Simulation summary

HSE06 run on Bi4Ti3O12 (Cc) finished: formation energy from the elements = -2.12 eV atom⁻¹
r²SCAN+rVV10 run on beta-MgCl2 finished: formation energy from the elements = -2.23 eV atom⁻¹; vs measured: MgCl2 (R-3m): formation enthalpy -641.7 kJ/mol, or -2.217 eV/atom (298 K, reviewed thermochemical data)
HSE06 run on CaLa2SnO6 (R-3) finished: formation energy from the elements = -2.90 eV atom⁻¹
r²SCAN run on ZnSnAsP (I212121) finished: formation energy from the elements = -0.26 eV atom⁻¹
rev-vdW-DF2 run on InTe2Se (P21/m) finished: formation energy from the elements = -0.21 eV atom⁻¹
r²SCAN+rVV10 run on ZnAs2O4 (P21/c) finished: formation energy from the elements = -1.44 eV atom⁻¹
r²SCAN run on ordered TiGe1.5Si0.5 (Pmma) finished: formation energy from the elements = -0.43 eV atom⁻¹
r²SCAN run on SrHo8Cu8Pb7 (Fmm2) finished: formation energy from the elements = -0.30 eV atom⁻¹